Calculated properties

Task: estimate the r2SCAN meta-GGA result for La2Mn2O3Se2 (I4/mmm).
Answer: cell parameter a 4.110 Å, cell parameter along the c axis 19.15 Å, volumetric mass density 6.094 g/cm^3, average nearest-neighbor distance 2.366 Å, minimum first-shell distance around Mn 2.055 Å and longest Mn–neighbour distance in the first coordination sphere 2.055 Å
In the lab, it shows a = 4.129, c = 18.781 Å (powder, 12 K, combined X-ray/neutron Rietveld refinement).

Task: estimate the DFT (PBEsol) result for ordered In₀.₄Ga₀.₄Al₀.₂As (R3m).
Answer: cell parameter a 4.123 Å, cell parameter along the c axis 50.66 Å, volumetric mass density 5.147 g/cm^3, average nearest-neighbor distance 2.486 Å, minimum first-shell distance around Al 2.445 Å and longest Al–neighbour distance in the first coordination sphere 2.498 Å

Task: estimate the DFT (PBE) result for TbPr4Ni2Sb (I4/mcm).
Answer: cell parameter a 8.014 Å and cell parameter along the c axis 13.40 Å

Task: estimate the DFT (PBE) result for bismuth nickel oxide (BiNiO₃) (P4mm).
Answer: cell parameter a 3.774 Å, cell parameter along the c axis 4.141 Å, volumetric mass density 8.888 g/cm^3 and average nearest-neighbor distance 2.010 Å

Q: What does DFT (PBEsol) give for RhMnLiO₄ (Imma)?
A: The cell parameter a is 5.715 Å, the unit cell dimension b is 6.075 Å, the cell parameter along the c axis is 8.180 Å, the volumetric mass density is 5.351 g/cm^3, the average nearest-neighbor distance is 1.927 Å and the minimum first-shell distance around Mn is 1.896 Å.

Task: estimate the DFT (PBE) result for CdCa₂Ge (Fmmm) (uniaxially strained by +1% along [001]).
Answer: cell parameter a 7.929 Å, unit cell dimension b 10.16 Å, cell parameter along the c axis 10.30 Å, volumetric mass density 4.245 g/cm^3, average nearest-neighbor distance 3.188 Å and minimum first-shell distance around Ge 3.206 Å

Q: What does r2SCAN meta-GGA give for Ge3Si (P3m1) (+0.75% biaxial strain in the (0001) plane)?
A: The cell parameter a is 3.985 Å, the cell parameter along the c axis is 12.96 Å, the volumetric mass density is 4.581 g/cm^3, the average nearest-neighbor distance is 2.421 Å, the minimum first-shell distance around Si is 2.393 Å and the longest Si–neighbour distance in the first coordination sphere is 2.428 Å.

Task: estimate the DFT (PBE) result for Fe₃TeO₆ (R3) (uniaxially strained by -0.75% along [0001]).
Answer: cell parameter a 5.309 Å, cell parameter along the c axis 13.93 Å, volumetric mass density 5.732 g/cm^3, average nearest-neighbor distance 2.008 Å, minimum first-shell distance around Fe 1.952 Å and longest Fe–neighbour distance in the first coordination sphere 2.155 Å

Q: What does DFT (PBEsol) give for Ni₂CuO₄ (Fd3̄m)?
A: The cell parameter a is 8.097 Å, the volumetric mass density is 6.130 g/cm^3 and the average nearest-neighbor distance is 1.923 Å.

Q: What does r2SCAN meta-GGA give for double perovskite BiNaCs₂I₆ ((111) in-plane biaxial strain of -1.5%)?
A: The cell parameter a is 12.30 Å, the volumetric mass density is 4.499 g/cm^3, the average nearest-neighbor distance is 3.310 Å, the minimum first-shell distance around Bi is 3.056 Å, the longest Bi–neighbour distance in the first coordination sphere is 3.056 Å and the out-of-plane strain normal to (111) is 1.487 %.

Q: What does DFT (PBEsol) give for CuIn₂ (Fm3̄m) (pressure: 20 GPa, input space group: Fm-3m)?
A: The cell parameter a is 5.894 Å, the volumetric mass density is 9.509 g/cm^3, the average nearest-neighbor distance is 2.552 Å and the minimum nearest-neighbour distance for Cu is 2.552 Å.

Q: What does r²SCAN+rVV10 give for AlBN₂ (P6̄m2)?
A: The cell parameter a is 2.860 Å, the cell parameter along the c axis is 6.902 Å, the volumetric mass density is 2.236 g/cm^3 and the average nearest-neighbor distance is 1.651 Å.